Experimentally, Y2Be2GeO7 (P-421m) has a volume of 10.94 Å³/atom (diffraction). At the r²SCAN level, melilite-type Y2Be2GeO7 shows a volume of 10.9 Å³/atom.

According to r2SCAN+rVV10, Y4GeTe4 (space group No. 12) has a volume of 31.2 Å³/atom.

According to r²SCAN, Li4Pd3Ga (space group Im-3m) has a volume of 13.1 Å³/atom.

At the r2SCAN+rVV10 level, AgCd2GaSe4 (space group No. 121) shows a volume of 26.4 Å³/atom.

At the r²SCAN level, Ac3Pt8Au (space group No. 160) shows a volume of 20.3 Å³/atom.

At the r2SCAN+rVV10 level, Al2Te3 (space group No. 9) shows a volume of 31.9 Å³/atom.

At the r2SCAN+rVV10 level, ScSbTe3 (space group No. 62) shows a volume of 32.6 Å³/atom.

At the r²SCAN level, In2AlN3 (space group No. 36) shows a volume of 13.7 Å³/atom.

According to r2SCAN+U, Li4Mn3Ti2O10 (space group P-1) has a volume of 10.1 Å³/atom.

At the HSE06+D3 level, Sc16In15SbS48 (space group No. 1) shows a volume of 22.3 Å³/atom.

At the r2SCAN+rVV10 level, Li6MgGa2 (space group P-3m1) shows a volume of 16.2 Å³/atom.

At the HSEsol level, ordered In0.875Ga0.125AsS4 (space group No. 82) shows a volume of 25.1 Å³/atom.

At the r2SCAN+rVV10 level, La3Pd2Cu9 (space group No. 71) shows a volume of 16.9 Å³/atom.

According to r²SCAN, RuTe8S7O32 (space group No. 1) has a volume of 15.4 Å³/atom.

According to r²SCAN, Sr2(O2)F2 (space group No. 12) has a volume of 15.5 Å³/atom.

In experiments on Cu4Mo5O17 (P-1), the volume is 12.15 Å³/atom (diffraction). At the HSEsol level, Cu4Mo5O17 (space group No. 2) shows a volume of 11.9 Å³/atom.